HSE06 gives BeHgGeSe4 (I-4) a frequency of the lowest Γ-point optical mode (negative values denote imaginary frequencies) of 53.25 cm⁻¹.
HSE06 gives HgZn4SSe4 (R3m) (under biaxial strain of -0.5% in the (10-10) plane) (remark: without LO-TO splitting) a top zone-centre optical mode of 318 cm⁻¹.
r2SCAN gives LaCu2Ga3 (P6/mmm) (under biaxial strain of +0.8% in the (10-10) plane) a V/N of 17.4 Å³/atom.
r2SCAN+SOC predicts that MgCd3Te4 (Amm2) has a formation energy of -0.68 eV atom⁻¹.
PBEsol gives ScZrRuFe (F-43m) (under biaxial strain of -0.75% in the (001) plane) (remark: without LO-TO splitting) a top zone-centre optical mode of 269 cm⁻¹.
r2SCAN+D3(BJ) predicts that SrCa2F6 (P-31m) has an effective mass of electrons of 0.58 mₑ.
r2SCAN+rVV10 predicts that Y2O (P6_3mc) has a density of states within about 0.2 eV of the Fermi energy of 0.852 states/eV per atom.
PBEsol predicts that TiCoAgCu (P4mm) (2 GPa) has a V/N of 13.3 Å³/atom.
LDA predicts that GaAl2SbAs2 (Imm2) has a calculated minimum direct energy gap of 1.051 eV.
r2SCAN gives Al4P3As (R3m) (-1.5% biaxial strain in (0001), no Poisson relaxation) an average nearest-neighbor distance of 2.360 Å, a shortest P–X distance (X in the first shell) of 2.354 Å and a d_max from P to its first coordination shell of 2.358 Å.
r2SCAN predicts that wurtzite ZnO (P63mc) (+1.2% biaxial strain in the (10-10) plane) has a V/N of 11.9 Å³/atom. In the lab, unstrained ZnO (P63mc) shows a volume of 11.90 Å³/atom (293 K, diffraction).
PBEsol predicts that Na2ZnSnSeS3 (Cm) has a bulk modulus B of 36 GPa.
HSE06 gives Fe3Se (Cmcm) (remark: doubtful: the run may have ended in a false, metastable or unconverged electronic or spin state; without LO-TO splitting) a top zone-centre optical mode of 281 cm⁻¹.
LDA predicts that L10 IrMn (ε = +2.25% along [001], all other strain components zero) has a density of states within about 0.4 eV of the Fermi energy of 1.137 states/eV per atom and a largest local spin magnetic moment μ_spin of 2.312 μB.
CAM-B3LYP predicts that MgHg2Se2Te (Imm2) has a V/N of 30.5 Å³/atom.
PBEsol predicts that WNi4 (I4/m) has a density of states within about 0.2 eV of the Fermi energy of 0.926 states/eV per atom, an orientationally averaged unscreened plasma frequency of 3.236 eV, a c-axis Drude plasma frequency of 3.871 eV, a mean ρ0 × λ over crystal directions of 11.84 10⁻¹⁶ Ω m², a (ρλ)_ab of 14.37 10⁻¹⁶ Ω m² and a ρλ along the c-axis of 8.757 10⁻¹⁶ Ω m².